Comparing methods with experiment: volume

### K2FeGe3Se8 (P21)
| source | value | notes |
|---|---|---|
| DFT (LDA) | 25.96 Å³/atom | calculated |
| DFT-HSE06 | 31.03 Å³/atom | calculated |
| rev-vdW-DF2 | 28.27 Å³/atom | calculated |
| PBE0 | 30.93 Å³/atom | calculated |
| DFT-r2SCAN | 29.59 Å³/atom | calculated |
| DFT-PBEsol | 27.76 Å³/atom | calculated |
| DFT-PBE | 30.87 Å³/atom | calculated |
| HSEsol | 28.78 Å³/atom | calculated |
| lab | 28.22 Å³/atom | 153 K, diffraction |

### C6H6N6S (P21/c)
| source | value | notes |
|---|---|---|
| r²SCAN+rVV10 | 10.3 Å³/atom | calculated |
| lab | 11.02 Å³/atom | 299 K, diffraction |

### NdCrGe3 (P63/mmc)
| source | value | notes |
|---|---|---|
| DFT-PBE | 18.82 Å³/atom | calculated |
| DFT-r2SCAN | 19.27 Å³/atom | calculated |
| lab | 18.50 Å³/atom | 295 K, diffraction |

### Zr2Cr4Si5 (Ibam)
| source | value | notes |
|---|---|---|
| DFT-r2SCAN | 14.06 Å³/atom | calculated |
| DFT-PBE | 13.77 Å³/atom | calculated |
| lab | 13.99 Å³/atom | diffraction |

### BaCuF4 (Cmc21)
| source | value | notes |
|---|---|---|
| DFT-PBEsol | 14.09 Å³/atom | calculated |
| DFT-r2SCAN | 14.36 Å³/atom | calculated |
| DFT-PBE | 15.22 Å³/atom | calculated |
| SevenNet-0 (machine-learned potential) | 15.14 Å³/atom | calculated |
| r²SCAN+rVV10 | 14.05 Å³/atom | calculated |
| MACE-MPA-0 (machine-learned potential) | 15.43 Å³/atom | calculated |
| PET-OMat-S (machine-learned potential) | 15.18 Å³/atom | calculated |
| MACE-MPA-0+D3(BJ) (machine-learned potential) | 14.92 Å³/atom | calculated |
| lab | 14.46 Å³/atom | diffraction |

### MnRhAs (P-62m)
| source | value | notes |
|---|---|---|
| DFT-r2SCAN | 15.01 Å³/atom | calculated |
| DFT-PBE | 14.77 Å³/atom | calculated |
| r²SCAN+rVV10 | 14.83 Å³/atom | calculated |
| PET-OMat-S (machine-learned potential) | 14.96 Å³/atom | calculated |
| DFT-PBEsol | 14.15 Å³/atom | calculated |
| lab | 15.02 Å³/atom | diffraction |

### C5H4MnN2O5 (P21)
| source | value | notes |
|---|---|---|
| r²SCAN+rVV10 | 10.13 Å³/atom | calculated |
| lab | 10.62 Å³/atom | 293 K, diffraction |

### anti-Ruddlesden-Popper Ca4Sb2O (I4/mmm)
| source | value | notes |
|---|---|---|
| PBE+D4 | 25.46 Å³/atom | calculated |
| LC-ωPBE | 25.32 Å³/atom | calculated |
| DFT-HSE06 | 25.6 Å³/atom | calculated |
| RPBE | 26.73 Å³/atom | calculated |
| SevenNet-l3i5 (machine-learned potential) | 25.93 Å³/atom | calculated |
| DFT-r2SCAN | 25.54 Å³/atom | calculated |
| DFT (LDA) | 23.94 Å³/atom | calculated |
| PBE+D3(BJ) | 25.04 Å³/atom | calculated |
| lab | 25.53 Å³/atom | diffraction |

### CrNiAs (P-62m)
| source | value | notes |
|---|---|---|
| DFT-PBE | 13.47 Å³/atom | calculated |
| CHGNet 0.3.0 (machine-learned potential) | 13.47 Å³/atom | calculated |
| MACE-MPA-0 (machine-learned potential) | 13.45 Å³/atom | calculated |
| DFT-PBEsol | 12.8 Å³/atom | calculated |
| DFT-r2SCAN | 13.48 Å³/atom | calculated |
| SevenNet-0 (machine-learned potential) | 13.48 Å³/atom | calculated |
| DFT (LDA) | 11.93 Å³/atom | calculated |
| revPBE | 14.19 Å³/atom | calculated |
| lab | 13.09 Å³/atom | diffraction |

### C12H8Cl2N2 (P21/c)
| source | value | notes |
|---|---|---|
| r²SCAN+rVV10 | 10.56 Å³/atom | calculated |
| lab | 11.29 Å³/atom | 100 K, diffraction |
| lab | 11.27 Å³/atom | 298 K, diffraction |
| lab | 10.88 Å³/atom | 100 K, diffraction |
| lab | 11.32 Å³/atom | 100 K, diffraction |

### SrI2 (Pbca)
| source | value | notes |
|---|---|---|
| DFT-PBEsol | 40.34 Å³/atom | calculated |
| r²SCAN+rVV10 | 41.18 Å³/atom | calculated |
| DFT-r2SCAN | 42.69 Å³/atom | calculated |
| HSEsol | 40.63 Å³/atom | calculated |
| PET-OMat-S+D3(BJ) (machine-learned potential) | 40.71 Å³/atom | calculated |
| DFT-HSE06 | 42.98 Å³/atom | calculated |
| HSE06+D3 | 39.2 Å³/atom | calculated |
| r²SCAN+D3(BJ)-ATM | 41.7 Å³/atom | calculated |
| lab | 41.18 Å³/atom | diffraction |

### NaV2O5 (Pmmn)
| source | value | notes |
|---|---|---|
| DFT-r2SCAN | 12.13 Å³/atom | calculated |
| DFT (LDA) | 11.18 Å³/atom | calculated |
| DFT-PBEsol | 12.23 Å³/atom | calculated |
| DFT-PBE | 13.02 Å³/atom | calculated |
| MACE-MPA-0 (machine-learned potential) | 13.45 Å³/atom | calculated |
| DFT-HSE06 | 12.55 Å³/atom | calculated |
| PBE0 | 12.53 Å³/atom | calculated |
| BLYP | 13.52 Å³/atom | calculated |
| lab | 12.25 Å³/atom | 295 K, diffraction |
| lab | 12.12 Å³/atom | diffraction |